CdS2O7 in P1 was studied in r2SCANh, where its volume equals 14.1 Å3/atom. AgTaO3 in R-3c was studied in HSE06, where its calculated smallest direct gap equals 3.50 eV. ordered Hg<sub>0.5</sub>Cd<sub>0.5</sub>O in C2/m was studied in r2SCAN+rVV10, where its net spin moment equals 0.00 Bohr magnetons per atom. In experiments on KOH(H2O)2 (phase not stated), the formation enthalpy is -1.21 eV/atom (298.15 K). KOH·2H<sub>2</sub>O in P4mm was studied in r2SCAN+rVV10, where its formation energy from the elements equals -1.26 eV atom⁻¹. PdCs2I4Cl2 in I4/mmm, tetragonal was studied in r2SCAN, where its formation energy from the elements equals -1.09 eV atom⁻¹. Within PBE, the Y-Ni compound YNi in P6<sub>3</sub>/mmc is found to have a formation energy from the elements of -0.36 eV atom⁻¹. Within r2SCAN, BaSrFe<sub>4</sub>O<sub>8</sub> (barium strontium iron oxide) in P31m is found to have a largest local moment of 3.47 μB, a μ<sub>0M</sub> of 0.00 T and an energy of the lowest non-ferromagnetic order relative to the ferromagnetic state of -463 meV per magnetic atom. Within r2SCAN, EuB<sub>4</sub>O<sub>7</sub> in P1 is found to have a calculated band gap E<sub>g</sub> of 1.51 eV. Within r2SCAN, Cr2ReO6 in P42/mnm is found to have a formation energy from the elements of -2.13 eV atom⁻¹. Within r2SCAN+rVV10, Be<sub>3</sub>As<sub>2</sub> (beryllium arsenide) in P6<sub>3</sub>/mmc is found to have a density ρ of 3.85 g cm⁻³, a ΔE vs. competing phases of 89 meV/atom and an atomisation energy per atom of 3.64 eV atom⁻¹. As measured, LaTiO3 (Pnma) has a volume of 12.52 Å³/atom (diffraction). orthorhombic LaTiO<sub>3</sub> in Pnma (nonmagnetic calculation) was studied in PBE, where its volume equals 12.5 Å3/atom. As measured, Ge (Fd-3m) has a density of 5.4 g/cm³ (printed as specific gravity). Within HSE06, β-tin Ge in I41/amd is found to have a density ρ of 6.50 g cm⁻³. In the lab, Cu3AsS4 (Pmn21) shows a formation enthalpy of -172.2 kJ/mol (powder, 298 K, EMF). Within PBE, Cu3AsS4 in Pmn21 is found to have a formation energy from the elements of -0.21 eV atom⁻¹. TiSi<sub>5</sub>O<sub>12</sub> in P1 was studied in r2SCAN, where its calculated smallest direct gap equals 5.01 eV. As measured, CsF (Fm-3m) has a band gap of 10.0 eV. Within r2SCANh, CsF (cesium fluoride) in P6<sub>3</sub>/mmc is found to have a calculated band gap E<sub>g</sub> of 7.04 eV. Within r2SCAN+U, VO<sub>2</sub> (vanadium oxide) in Pmn2<sub>1</sub> is found to have a largest local moment of 0.82 μB, a μ<sub>0M</sub> of 0.39 T and an energy of the lowest non-ferromagnetic order relative to the ferromagnetic state of 10.9 meV per magnetic atom. Within r2SCAN+U, Sr<sub>2</sub>FeNbO<sub>6</sub> (strontium iron niobium oxide) in P4/mbm is found to have a formation energy from the elements of -2.93 eV atom⁻¹. Within PBEsol+DMFT at 600 K with U = 6.7 eV, J = 0.82 eV and a fixed double counting, TiFeCoSn in R-3m (u: 6.7, j: 0.82, double counting: fixed, kelvin: 600) is found to have a magnetic-ion character at the poorer band edge in DMFT, set to 0 if gapless or if a wide band determines the gap of 0.0 %. CuAgTl2Te2 in P4/nmm, tetragonal was studied in r2SCAN+rVV10, where its net spin moment equals 0.00 Bohr magnetons per atom. Within r2SCAN+D4, ZrIBr in R3m is found to have a density ρ of 5.80 g cm⁻³ and a ΔE vs. competing phases of 41 meV/atom. Within r2SCAN+rVV10, cubic CaAuBi is found to have a density ρ of 9.15 g cm⁻³, a ΔE vs. competing phases of -94 meV/atom, an atomisation energy per atom of 3.65 eV atom⁻¹ and a density of states at the Fermi energy of 0.09 per eV per atom. the Mg-Ir-Ga compound Mg<sub>3</sub>Ir<sub>3</sub>Ga<sub>2</sub> in P-4m2 was studied in r2SCAN, where its formation energy from the elements equals -0.43 eV atom⁻¹. PbAuF<sub>8</sub> (lead gold fluoride) in P-1 was studied in HSE06, where its calculated band gap E<sub>g</sub> equals 2.37 eV. K9Rh2O9 in C2/m was studied in r2SCAN, where its net spin moment equals 0.00 Bohr magnetons per atom. the Dy-Mg compound DyMg in Pm-3m was studied in PBE, where its formation energy from the elements equals -0.08 eV atom⁻¹. Within r2SCAN+rVV10, Cs<sub>2</sub>AgBiCl<sub>6</sub> (cesium silver bismuth chloride) in P-3m1 is found to have a density ρ of 4.32 g cm⁻³, a ΔE vs. competing phases of 25 meV/atom and an atomisation energy per atom of 3.14 eV atom⁻¹. Within r2SCAN, the Ru-Be compound RuBe<sub>3</sub> in Pm-3m is found to have a net spin moment of 0.00 Bohr magnetons per atom. Al(N<sub>3</sub>)<sub>3</sub> in R-3 was studied in DD-RSH-CAM, where its calculated DD-RSH-CAM E<sub>g</sub>(min. direct) − E<sub>g</sub>(fundamental) equals 0.52 eV. Within r2SCAN, MgRuVO<sub>6</sub> (magnesium ruthenium vanadium oxide) in P-42<sub>1</sub>m is found to have a maximum altermagnetic spin splitting of 0.32 eV, an avg. altermagnetic splitting ΔE<sub>avg</sub> of 0.079 eV and an E(lowest non-altermagnetic order) − E(lowest altermagnetic order) of -1.1 meV per magnetic atom. In the lab, MnBr2 (P-3m1) shows a formation enthalpy of -92 kcal/mol (298 K, from Mn(s) and liquid Br2, evaluated from literature data). Within r2SCAN+U, MnBr<sub>2</sub> (manganese bromide) in C2/m is found to have a formation energy from the elements of -1.25 eV atom⁻¹. PbSnMo<sub>2</sub>S<sub>6</sub> (lead tin molybdenum sulfide) in P1 was studied in r2SCAN+rVV10, where its G equals 19 GPa and its elastic modulus (E) equals 49 GPa. Within r2SCAN+rVV10, TlReOCl<sub>5</sub> in C2 is found to have a formation energy from the elements of -1.12 eV atom⁻¹.